{"formula": "orthorhombic Ta₂O₅", "sg": "Pmmn, No. 59", "case": "Mn(Ta), 25% Mn-doped", "xc": "AM05", "net spin moment of the cell [μB]": 2, "largest spin moment on one atom [μB]": 1.673}
{"formula": "Ge3Si2", "sg": "C2/c", "case": "neutral Ge vacancy (site 3 of 3), 50-atom cell, Ge-rich", "xc": "LDA", "remark": "doubtful: it includes the strain energy of another functional's geometry", "defect formation energy [eV]": 3.55}
{"formula": "orthorhombic LaHfNO₂", "sg": "I2₁2₁2₁, No. 24", "case": "S(N), sublattice concentration 1/6", "xc": "PBEsol", "substitution energy [eV]": 1.50}
{"formula": "hexagonal CsRbLa₂O₄", "sg": "P6̄m2, No. 187", "case": "Va(O)⁰ (site 1 of 2), 32 atoms per supercell", "xc": "DD-r2SCANH", "calculated widest gap near the Fermi level [eV]": 3.831, "calculated gap between filled and empty levels [eV]": 1.329, "net spin moment of the cell [μB]": 0.000, "largest spin moment on one atom [μB]": 0.001}
{"formula": "rhombohedral MgRh₄Zn₃", "sg": "R3̄m, No. 166", "case": "Rh(Mg)⁰, vs. pure elements, 32 atoms/cell", "xc": "SOGGA11", "remark": "doubtful: it includes the strain energy of another functional's geometry", "defect formation energy [eV]": 1.30}
{"formula": "tetragonal Ti₂MoRh₉", "sg": "P4/mmm, No. 123", "xc": "r2SCAN+SOC", "density of states within about 0.4 eV of the Fermi level [states/eV per atom]": 0.667}
{"formula": "chalcopyrite MgSiAs₂", "xc": "HSE06+SOC", "calculated widest gap near the Fermi level [eV]": 1.795, "calculated gap between filled and empty levels [eV]": 1.795, "experiment": "band gap = 1.83 eV"}
{"formula": "tetragonal Hf₂PdCu₂", "sg": "P4/mbm, No. 127", "xc": "SevenNet-0 (machine-learned potential)", "energy of formation [eV per atom]": -0.32}
{"formula": "MgTi2Nb", "sg": "P4/mmm", "case": "(110) surface, 7.0 Å film", "xc": "r2SCAN", "mean distance to the nearest neighbour [Å]": 2.756, "distance between the film's outermost nuclei [Å]": 4.666, "shortest distance between two atoms [Å]": 2.663}
{"formula": "Cd2GeSe4", "sg": "I-4", "case": "neutral Cd-on-Ge antisite, 35-atom cell", "xc": "r2SCAN", "remark": "doubtful: the moment doesn't fit the electron count, so bands are partly filled on this k-mesh", "calculated widest gap near the Fermi level [eV]": 1.255, "calculated gap between filled and empty levels [eV]": 0.000}
{"formula": "orthorhombic AuSn (100) surface", "sg": "Pnma, No. 62", "case": "17.3 Å thin film", "xc": "HSE06", "calculated band gap [eV]": 0.00, "experiment": "bulk AuSn (B8_1, P63/mmc): band gap = 0 eV (a metal, no gap)"}
{"formula": "TeO2", "sg": "C2/c", "xc": "HSE06", "calculated widest gap near the Fermi level [eV]": 3.757, "calculated gap between filled and empty levels [eV]": 3.757, "experiment": "TeO2 (α, P41212): optical gap = 3.75 eV"}
{"formula": "orthorhombic CaNiIn₄", "sg": "Cmcm, No. 63", "xc": "PET-OMat-S (machine-learned potential)", "energy of formation [eV per atom]": -0.30}
{"formula": "rhombohedral Ga₄AlN₂P₃", "sg": "R3m, No. 160", "xc": "vdW-DF3-opt2", "density of states within about 0.4 eV of the Fermi level [states/eV per atom]": 0.068}
{"formula": "tetragonal Ti₂MoGe₂", "sg": "P4/mbm, No. 127", "xc": "HSE06", "remark": "doubtful: it includes the strain energy of another functional's geometry", "energy of formation [eV per atom]": -0.62}
{"formula": "tetragonal CdGa₂O₄", "sg": "P4̄2m, No. 111", "case": "Zn(Ga), sublattice concentration 1/8", "xc": "DSH", "calculated widest gap near the Fermi level [eV]": 2.424, "calculated gap between filled and empty levels [eV]": 1.189, "net spin moment of the cell [μB]": 1, "largest spin moment on one atom [μB]": 0.250, "experiment": "undoped CdGa2O4 (Fd-3m): band gap = 3.5 eV (powder, diffuse reflectance)"}